Calculated properties

Hf4VSSe9 (space group P3m1, No. 156), constrained to the Hf4ZrSSe9 lattice by PBEsol+DMFT → largest local d moment surviving at long times in the paramagnet 1.343 Bohr magnetons, largest instantaneous d-electron local moment 2.081 Bohr magnetons, quasiparticle mass renormalization 2.338
HfVSe2Te2 (space group P3m1, No. 156) by r2SCAN+D3(BJ) → average volume per atom 25.5 Å^3/atom
UCu4Al8 (space group I4/mmm, No. 139) by GGA-PBEsol → magnetization M 0.23 μ_B/atom
Rh3Ni (space group R-3m, No. 166) by MACE-MPA-0 (machine-learned potential) (remark: without LO-TO splitting) → maximum zone-center phonon frequency (no LO-TO splitting) 248 1/cm
ordered Hf0.5Zr0.5SeTe (space group P-3m1, No. 164) by r2SCAN+D3(BJ) → a-axis length 3.872 Å, c-axis lattice parameter 25.97 Å, mass density 6.727 g/cm^3, avg. NN distance r_NN 2.747 Å, shortest bond length from Te to its first coordination sphere 2.882 Å, first-shell Te bond distance (max.) 2.909 Å
TaNiGa (space group P-62m), +1% biaxial strain in the (0001) plane by TM → electronic density of states near the Fermi level (within about 0.2 eV) 0.487 states/eV per atom
Mn2Co4AlSn (space group R-3m, No. 166) by r²SCAN → average volume per atom 12.3 Å^3/atom
TiWRu3Co3 (space group P-4m2, No. 115), under biaxial strain of -1% in the (100) plane by r²SCAN → average volume per atom 12.6 Å^3/atom
ordered HfTiCdAl0.5Ga0.5 (space group Pmm2, No. 25) by SevenNet-0 (machine-learned potential) → lowest optical-branch frequency at the BZ center (negative for an imaginary mode) 36.83 1/cm
ordered Zr0.5Ti0.5O2 (space group I41md, No. 109) by HSE → calculated E_g^dir 4.121 eV [experimental value: Zr0.5Ti0.5O2 (alloy, Pbcn): band gap = 3.65 eV (diffuse reflectance at room temperature)]
CaTcF6 (space group P312) by r²SCAN → average volume per atom 14.7 Å^3/atom
RbIBr2 (space group R-3m), +1.2% uniaxial strain along [0001] by LDA → average volume per atom 48.8 Å^3/atom